[rev-vdW-DF2] Ge2SSe (Pmn21), neutral S-on-Se antisite, 32-atom cell: computed largest energy gap near the Fermi level = 0.951 eV, computed energy of the lowest unoccupied state relative to the highest occupied state = 0.951 eV; vs experiment: undoped Ge2SSe (alloy, Pnma): band gap = 1.38 eV (polarised absorption and photoreflectance)